{"formula": "MgH₂SO₄F₂", "sg": "#11", "xc": "r²SCAN+rVV10", "magnetic moment [μB per atom]": 0.0}
{"formula": "CrNaCs₂P₂", "sg": "#72", "xc": "r²SCAN+rVV10", "remark": "the magnetic order is undecided", "largest atomic moment [μB]": 2.93, "magnetisation [T]": 0.21, "size of the spin polarisation at Fermi level [%]": 100, "lead of parallel spins over the best other order [meV per magnetic atom]": 1.3}
{"formula": "Sr₂Li₂BN₃", "sg": "#187", "xc": "r²SCAN", "formation energy [eV per atom]": -0.8}
{"formula": "V₂DyCaO₆", "sg": "#1", "xc": "r²SCAN+U", "remark": "4f levels left out", "calculated band gap [eV]": 0.4}
{"formula": "NiCoFeMn", "sg": "#99", "xc": "r²SCAN", "largest atomic moment [μB]": 3.65, "magnetisation [T]": 2.32, "size of the spin polarisation at Fermi level [%]": 51, "lead of parallel spins over the best other order [meV per magnetic atom]": 52.4, "expt.": "NiCoFeMn (fcc, Fm-3m): saturation moment per atom 0.19 μB (as-cast, not at 0 K)"}
{"formula": "AlCsPoTe", "sg": "#69", "xc": "HSEsol", "calculated least direct gap [eV]": 2.70, "density [g/cm³]": 5.55}
{"formula": "WLaO₄Br", "sg": "#2", "xc": "r²SCAN", "volume [Å³ per atom]": 20}
{"formula": "BeNa₂SiO₄", "sg": "#20", "xc": "r²SCAN", "density [g/cm³]": 2.86, "energy above competing phases [meV/atom]": 13, "cohesive energy [eV/atom]": 5.41}
{"formula": "Al₂ZnGd₂Li", "sg": "#12", "xc": "r²SCAN", "largest atomic moment [μB]": 7.42, "magnetisation [T]": 0.00, "size of the spin polarisation at Fermi level [%]": 0.0, "lead of parallel spins over the best other order [meV per magnetic atom]": -54}
{"formula": "BaSO4", "sg": "I-42m", "xc": "GGA-PBE", "density [g/cm³]": 3.76, "cohesive energy [eV/atom]": 5.12, "expt.": "BaSO4 (Pnma): cohesive energy 2929 kJ/mol (298 K, enthalpy of atomisation at 298.15 K); BaSO4 (barite, Pnma): density 4.51 g/cm³"}
{"formula": "U₂N₂Se", "sg": "#164", "xc": "r²SCAN", "largest atomic moment [μB]": 1.55, "magnetisation [T]": 0.00, "size of the spin polarisation at Fermi level [%]": 0.0, "lead of parallel spins over the best other order [meV per magnetic atom]": -12, "expt.": "ordered moment 2.3 μB (for U, 4 K, neutron diffraction)"}
{"formula": "CsAu3Tl2P2", "sg": "R-3m", "xc": "r²SCAN+rVV10", "formation energy [eV per atom]": -0.2}
{"formula": "TcO(SeO₃)·H₂O", "sg": "#4", "xc": "r²SCAN", "volume [Å³ per atom]": 12}
{"formula": "Li8Sb2O8(O2)", "sg": "P-1", "xc": "the RPA on the volume (on PBEsol's orbitals)", "volume by the RPA [Å³ per atom]": 9.43}
{"formula": "BiKF₄", "sg": "#141", "xc": "DD-r²SCANH with spin-orbit coupling", "excess of the least direct gap over the band gap by DD-r2SCANH [eV]": 0.30}
{"formula": "Al₂GeVO₆", "sg": "#148", "xc": "r²SCAN", "density [g/cm³]": 4.88, "energy above competing phases [meV/atom]": 120, "cohesive energy [eV/atom]": 5.89}
{"formula": "KBeAs", "sg": "P4/nmm", "xc": "r²SCAN", "volume [Å³ per atom]": 21}
{"formula": "Ga₂Be₁₅Rh₂", "sg": "#187", "xc": "GGA-PBE", "calculated band gap [eV]": 0.0}
{"formula": "Al₄Sc₂LuGd", "sg": "#47", "xc": "r²SCAN", "shear modulus [GPa]": 41, "Young's modulus [GPa]": 104}
{"formula": "LiHCl2", "sg": "P-421m", "xc": "r²SCAN+rVV10", "formation energy [eV per atom]": -1.3}
{"formula": "FeCu₂SiSe₄", "sg": "#121", "xc": "HSE", "calculated least direct gap [eV]": 2.07}
{"formula": "MnAgF₃", "sg": "#63", "xc": "r²SCAN+U", "formation energy [eV per atom]": -2.2}
{"formula": "GaMnGe", "sg": "#129", "xc": "r²SCAN+rVV10", "largest atomic moment [μB]": 3.19, "magnetisation [T]": 0.00, "size of the spin polarisation at Fermi level [%]": 0.0, "lead of parallel spins over the best other order [meV per magnetic atom]": -15, "expt.": "ordered moment 1.66 μB (Cu2Sb type, for Mn, M(I) site), saturation magnetisation 0.417 T (293 K)"}
{"formula": "VF2", "sg": "P-3m1", "xc": "r²SCAN+rVV10", "lead of parallel spins with both orders on one structure [meV per magnetic atom]": -21.5, "change of the lead of parallel spins for each 1% more volume [meV per magnetic atom]": 0.91, "excess volume of parallel spins over the opposed order [%]": 1.01, "size of the moments with parallel spins over that in the opposed order": 1.01, "size of the change in the lead of parallel spins for 1% more volume [meV per magnetic atom]": 0.91, "size of the change of volume that would bring the two orders level [%]": 17.8}